* In2ScAlN4 in P3m1, cell parameters taken from In2GaAlN4: HSEsol computed direct gap E_g,dir 1.911 eV
* BaSrTi2O6 (BST50) in Amm2, -2.4% isotropic strain within the (001) plane: HSE06 computed direct gap E_g,dir 3.761 eV [measured: BaSrTi2O6 (alloy, Pm-3m): smallest direct gap = 3.96 eV (film, optical transmittance)]
* In2Ga2Se3Te in P3m1, +1.5% biaxial strain parallel to (0001), zero out-of-plane strain: HSE06 computed direct gap E_g,dir 0.592 eV
* AlB3N3P in Imm2: rev-vdW-DF2 computed direct gap E_g,dir 2.165 eV